Simulation summary

CoAg (space group P-6m2), -1.2% uniaxial strain along [1-100] | GGA-PBEsol | magnetic moment per atom: 0.88 μB per atom
CuAuO2 (space group R-3m), at 2 GPa | GGA-PBE | magnetic moment per atom: 0.27 μB per atom
FeCoPtNi (space group Pmmm) | optB88-vdW | magnetic moment per atom: 1.40 μB per atom; vs experiment: FeCoPtNi (alloy, Fm-3m): saturation moment per atom = 1.452 μB (50 K, isothermal magnetization)
MnFePtNi (space group P4mm), +3% biaxial strain in the (100) plane | DFT-LDA | magnetic moment per atom: 0.00 μB per atom
CuZnSn4O10 (space group Amm2) | GGA-PBEsol | magnetic moment per atom: 0.06 μB per atom
MoReTe4 (space group P-6m2) | WC | magnetic moment per atom: 0.06 μB per atom
CuGaCr2Se6 (space group R3) | GGA-PBEsol | magnetic moment per atom: 0.44 μB per atom
VNbO4 (space group I-4m2), +1% biaxial strain in the (100) plane, other dimensions held | DFT-LDA | magnetic moment per atom: 0.30 μB per atom
α-sodium iridate, -1.2% uniaxial strain along [010] | GGA-PBEsol | magnetic moment per atom: 0.17 μB per atom
Cu2Ga2HfSnO8 (space group Imm2) | DFT-LDA | magnetic moment per atom: 0.02 μB per atom
Mn2CuAl (space group Pmmm) | RPBE | magnetic moment per atom: 1.41 μB per atom
Pt3Fe (space group P4/mmm) | r²SCAN | magnetic moment per atom: 0.00 μB per atom; vs experiment: Pt3Fe (disordered fcc, Fm-3m): saturation moment per atom = 1 μB (disordered by cold working, low temperature)
VSnAs2Cl2 (space group P2/m) | rVV10 | magnetic moment per atom: 0.15 μB per atom
LaFe3O6 (space group P3m1) | r²SCAN (remark: not the ground state) | magnetic moment per atom: 1.50 μB per atom
FeCr2PtO6 (space group Cmmm) | r²SCAN | magnetic moment per atom: 1.02 μB per atom
MnFePtCo9 (space group P3m1) | optB88-vdW | magnetic moment per atom: 1.68 μB per atom
β-manganese pyrovanadate, +2.4% uniaxial strain along [010] | vdW-DF | magnetic moment per atom: 0.91 μB per atom
VSi5C6 (space group P3m1) | GGA-PBE | magnetic moment per atom: 0.07 μB per atom
SrBaRhO4 (space group I4mm), +1.2% biaxial strain in the (001) plane | GGA-PBEsol (remark: doubtful) | magnetic moment per atom: 0.11 μB per atom
TiMn5O8 (space group C2/m) | PBE+U | magnetic moment per atom: 0.41 μB per atom
MoCrSi2 (space group P2_1), -1.6% biaxial strain in the (001) plane | GGA-PBEsol (remark: doubtful) | magnetic moment per atom: 0.00 μB per atom
ordered Co2Si0.75Ge0.25 (space group Pm), +1% biaxial strain in the (001) plane | GGA-PBE | magnetic moment per atom: 0.29 μB per atom
GdVB4 (space group Pbam) | PBE+U | magnetic moment per atom: 1.16 μB per atom
WMo2ReSe8 (space group P-6m2) | DFT-LDA | magnetic moment per atom: 0.00 μB per atom